Formula, Space group, System, lab value, Method, Remark, Result
Hf4CN3(110) surface, P4/mmm, 9.1-Å-thick slab, -, HSE12s, doubtful: it includes the strain energy of another functional's geometry, specific surface energy 1.7 J/m^2
RbZn2BO3Cl2, R32, "Ge substituting for B, 1 in 4", undoped RbZn2BO3Cl2 (R32): optical gap = 6.26 eV (UV absorption), DFT (PBEsol), -, calculated width of the largest electronic gap close to EF 1.813 eV; calculated gap between the highest occupied and lowest unoccupied levels 0.790 eV
NbMn4P2, P42/mnm, "(100) surface, 10.0 Å film", -, r2SCAN meta-GGA, doubtful, electron work function 3.9 eV
Sc3Se2S2, C2/m, "(110) surface, 7.0 Å film", -, WC, -, electronic DOS in a window of about ±0.2 eV centered on the Fermi energy 0.357 states/eV per atom
In2SnTeO8(010) surface, Cmmm, 10.5-Å-thick slab, -, r2SCAN meta-GGA, -, CBM depth below vacuum 6.0 eV
silver dicyanamide, Pnma, "molybdenum on the silver site (Mo_Ag), 1/8 substitution", -, PBE0, "doubtful: differences from other cells or methods may come from unequal k-meshes, smearings or other settings", largest local spin magnetic moment μ_spin 2.524 μ_B
β-Mn3Al9Si, -, "vanadium on the manganese site, 1/6 substitution", -, MACE-MPA-0 (machine-learned potential), -, energy of substitution 0.5 eV
Nb13W3, Amm2, "neutral tungsten vacancy (V_W) (next to 7 Nb and 1 W), simulation box of 32 atoms", -, r2SCAN+SOC, -, electronic DOS in a window of about ±0.4 eV centered on the Fermi energy 1.108 states/eV per atom
Ti2GaC MAX phase, P63/mmc, -, -, AM05, doubtful: it includes the strain energy of another functional's geometry, ΔEf -0.8 eV atom⁻¹
NpIr2Si2(100) surface, P4/nmm, 8.2-Å-thick slab, -, DFT-LDA, not the ground state, electronic DOS in a window of about ±0.2 eV centered on the Fermi energy 2.339 states/eV per atom; spin polarization near the Fermi level 74.66 %; largest local spin magnetic moment μ_spin 3.497 μ_B
ZnIn2SnO6, R3, "Bi substituting for Sn, 1 in 7", -, DD-r2SCANH, -, calculated width of the largest electronic gap close to EF 1.488 eV; largest local spin magnetic moment μ_spin 0.141 μ_B
SnB2TiO6, R-3, "hafnium on the titanium site (Hf_Ti), 1/4 substitution", -, DFT (PBEsol), -, calculated width of the largest electronic gap close to EF 1.937 eV; calculated gap between the highest occupied and lowest unoccupied levels 1.937 eV
FePt12In3, P4/mmm, "neutral Pt vacancy (site 1 of 5), 32-atom cell", -, r2SCAN meta-GGA, -, mean radial displacement of the defect's first coordination shell (positive outward) -0.062 angstrom; greatest distance moved by any host atom 0.097 angstrom
TiNbRu3Al(010) surface, Amm2, 6.4-Å-thick slab, -, DFT (PBEsol), -, electronic DOS in a window of about ±0.2 eV centered on the Fermi energy 0.683 states/eV per atom
HfTiTe4, P2/m, -, -, r2SCAN+D3(BJ), -, electronic DOS in a window of about ±0.4 eV centered on the Fermi energy 0.381 states/eV per atom
TaNiSi(10-11) surface, R-3m, 9.9-Å-thick slab, -, r2SCAN meta-GGA, -, calculated band gap Eg 0.0 eV